Calculated properties

| compound | space group | case | experiment | theory | remark | formation energy [eV/atom] |
|---|---|---|---|---|---|---|
| BiFePb₂O₆ | No. 225 | - | - | DFT-PBEsol | not the ground state | -1.10 |
| SrCaSn2O6 | I-42m | - | - | vdW-DF-C09 | doubtful: it includes the strain energy of another functional's geometry | -2.41 |
| SrCaLi₂H₆ | No. 123 | - | - | DFT-PBEsol | - | -0.55 |
| Pb₄C₃Ge | No. 115 | - | - | PET-OMAD-S (machine-learned potential) | - | 1.26 |
| AlGa₄InSb₆ | No. 156 | - | - | MS2 | doubtful: it includes the strain energy of another functional's geometry | -0.12 |
| alpha-GeSe | No. 62 | - | formation enthalpy = -50.3 kJ/mol, or -0.261 eV/atom (298.15 K, fluorine combustion calorimetry) | rev-vdW-DF2 | - | -0.25 |
| PbGe₂C₃ | No. 156 | - | - | WC | doubtful: it includes the strain energy of another functional's geometry | 0.85 |
| ZrSrO₃ | No. 99 | - | ZrSrO3 (Pnma): formation enthalpy = -1767.3 kJ/mol (298 K) | DFT-PBE | - | -3.28 |
| Zn₂CuO₃ | No. 156 | - | - | SevenNet-0 (machine-learned potential) | - | -1.11 |
| Fe₄Ru | No. 69 | - | - | vdW-DF-cx | doubtful: it includes the strain energy of another functional's geometry | 0.13 |
| La5Sb3 | P63/mcm | - | formation enthalpy = -853.7 kJ/mol (300 K, direct-reaction isoperibol calorimetry) | PET-MAD-S 1.6 (machine-learned potential) | - | -1.13 |
| ordered Sn₀.₅Si₀.₅O₂ | No. 65 | - | - | DFT-PBE | - | -1.85 |
| Zr₃Si₃N₈ | No. 146 | - | - | MACE-MPA-0+D3(BJ) (machine-learned potential) | - | -1.17 |
| Ga₂SbBi | No. 99 | - | - | PBE+D3(BJ) | - | 0.02 |
| Pb₃STe₂ | No. 139 | - | - | DFT-PBE | doubtful: it includes the strain energy of another functional's geometry | -0.39 |
| ordered Sn₀.₅Si₀.₅C₄ | No. 1 | P1 order with 80% unlike pairs | - | rev-vdW-DF2 | doubtful: it includes the strain energy of another functional's geometry | 0.77 |
| Ga₄PAs₂Sb | No. 8 | - | - | PET-MAD-S 1.6+D3(BJ) (machine-learned potential) | - | -0.37 |
| GeSb2Te4 | R3m | - | GeSb2Te4 (layered tetradymite-like, R-3m): formation enthalpy = -79.14 kJ/mol (298 K, silver-saturated, extrapolated from 455-505 K, EMF of galvanic cells) | rev-vdW-DF2 | - | -0.11 |
| Cd2Hg3Se3Te2 | R3m | - | - | DFT-PBEsol | - | -0.28 |
| PtTa₃Si₄ | No. 6 | - | - | DFT (r2SCAN) | - | -0.32 |
| TaZrSi₄ | No. 3 | - | - | MACE-MPA-0 (machine-learned potential) | - | -0.48 |
| Al₂TlCAs | No. 99 | - | - | rSCAN | doubtful: it includes the strain energy of another functional's geometry | 0.04 |
| B2 AgCd | - | - | formation enthalpy = -10.9 kJ/mol, or -0.0565 eV/atom (298 K) | DFT-PBEsol | - | -0.07 |
| CuRh2N2Cl2 | R3m | - | - | PET-OMAD-S (machine-learned potential) | - | 0.10 |